[optB88-vdW] In5Ag4Au3 (Cm, #8), biaxially strained by -0.75% in the (010) plane (remark: doubtful): strain energy per atom = 0.932 meV/atom
[rigid-ion Morse (force field)] SnZrBa2O6 (P4/mmm, #123): elastic stiffness constant C44 = 89.47 GPa, Poisson's ratio (Hill) = 0.252, aggregate compressional wave velocity VP = 6.691 km s⁻¹, shear sound speed (polycrystalline) = 3.851 km s⁻¹, elastic Debye temperature θD = 523.0 K
[rigid-ion Morse (force field)] titanium orthosilicate (Cmmm, #65): polycrystalline shear modulus in the Voigt-Reuss-Hill approximation = 128.7 GPa, VRH-averaged elastic modulus E = 332.9 GPa
[DFT-PBE] NiZrSi (Pnma, #62): lattice parameter a = 6.482 Å, unit-cell parameter b = 3.810 Å, c lattice constant = 7.294 Å; vs lab value: a = 6.47, b = 3.815, c = 7.263 Å (quoted from experiment, on the paper's own axes)
[Tersoff (force field)] SiGe (Pmma): B0 = 86 GPa
[revTPSS] AlNi6Pt (P4/mmm, #123): net spin moment = 0.29 Bohr magnetons per atom
[rev-vdW-DF2] CrNb3Ti2N6 (P3m1, #156): net spin moment = 0.17 Bohr magnetons per atom
[DFT-PBEsol] tetragonal PTO, biaxially strained by +0.8% in the (001) plane: volume per atom = 12.5 Å³/atom; vs lab value: unstrained PbTiO3 (P4mm): volume = 12.66 Å³/atom (90 K, diffraction)